DFT results

rhombohedral GeSi5 [R32, #155]; HSE06; calculated band gap: 0.97 eV
triclinic C4H20B4F2N2O6 [P-1, #2], under an applied pressure of 3 GPa; HISS+SOC; calculated smallest direct gap: 5.957 eV
monoclinic Ga3Ni2Y2 [C2/m, #12]; rVV10; calculated band gap: 0.00 eV
cubic Ag2Se [Pn-3m, #224]; CHGNet 0.3.0 (machine-learned potential); volume: 31.6 Å³ per atom; vs lab value: Ag2Se (P212121): volume = 19.80 Å³/atom (diffraction)
trigonal Sn3Ge12Si [P3m1, #156]; PBEsol; formation energy: 0.06 eV per atom
hexagonal BiNaCs2 [P63/mmc, #194]; LDA (VWN) (remark: doubtful: the gap is so narrow that the bands may be crossed or inverted); calculated smallest direct gap: 0.041 eV
monoclinic Zn7MgO8 [Cm, #8]; mBJ; hole mass (harmonic mean over directions): 1.169 m_e
orthorhombic PtNiCo2Hf4 [Pmm2, #25]; r2SCAN; density: 13.74 g/cm³; mean distance to the nearest neighbour: 2.616 Å; lattice constant a: 3.252 Å; lattice constant b: 4.134 Å; lattice constant c: 19.52 Å; mean distance from the Pt site to its 9 nearest neighbours: 2.742 Å
orthorhombic CoHf3O [Cmcm, #63]; HSE06; calculated band gap: 0.00 eV
Ga2Se3S2 [Cm]; r²SCAN+D3(BJ); density: 4.464 g/cm³; mean distance to the nearest neighbour: 2.381 Å; lattice constant a: 12.32 Å; lattice constant b: 3.668 Å; lattice constant c: 8.943 Å; β of the conventional cell: 125.8 °
trigonal Sb4SeS [P-3m1, #164]; PET-MAD-S 1.6 (machine-learned potential) (remark: doubtful: it includes the strain energy of another functional's geometry); formation energy: -0.11 eV per atom
tetragonal NiRh4Zr3 [P4/mmm, #123]; PBEsol (remark: doubtful: the average over energy may be far from the value at the Fermi level itself, and can even change the other way); density of states within about 0.2 eV of the Fermi level: 0.587 states/eV per atom
Pd8Al [I4/mmm]; PBEsol; density: 11.23 g/cm³; mean distance to the nearest neighbour: 2.698 Å; lattice constant a: 8.194 Å; lattice constant c: 3.869 Å; mean distance from the Pd site to its 12 nearest neighbours: 2.736 Å
monoclinic MoZnO4 [C2/c, #15]; HSE06; calculated smallest direct gap: 4.218 eV; hole mass (harmonic mean over directions): 1.439 m_e; vs lab value: MoZnO4 (wolframite, P2/c): band gap = 3.22 eV
monoclinic Co3Ru2Mn [C2/m, #12], lattice fixed to that of MnFe2Co3; HSE06; calculated band gap: 0.00 eV
litharge (PbO), +1% uniaxial deformation along [110]; PBE0-1/3; calculated band gap: 3.05 eV; vs lab value: unstrained PbO (tetragonal, P4/nmm): band gap = 1.9 eV (indirect)